How well do first-principles methods describe Cs2NaTbCl6 (Fm-3m)?

### Lattice constant a
| source | value | notes |
|---|---|---|
| GGA-PBEsol | 10.68 Å | calculated |
| measured | 10.767 Å | elpasolite (cubic K2NaAlF6 type), powder X-ray diffraction |
| measured | 10.764 Å | powder X-ray diffraction |